DFT results

compound, space group, functional, volume per atom [Å^3/atom], experiment
Au7CdAl2, I4/mmm, r2SCAN, 18.2, -
La2C2Te, C2/c, r2SCAN, 24.0, -
orthorhombic BaSiO3, -, r2SCAN, 16.1, -
Mg3NiO4, R-3m, r²SCAN+U, 9.2, -
ScMn6Sn6, P6/mmm, r2SCAN, 18.7, -
Ni2PdP, I-4, r2SCAN, 11.8, -
RbNaS, P4/nmm, r2SCAN, 27.8, volume 27.78 Å³/atom (diffraction)
Bi3ScO6, Ia-3, r2SCAN, 15.8, -
RbZnBi, P63/mmc, r²SCAN+rVV10, 35.1, -
AsTeSe2, P1, optB86b-vdW, 29.6, -
NaMoO3F, P21/m, r2SCAN, 13.4, -
Ca3TeO6, R-3, r2SCAN, 14.1, -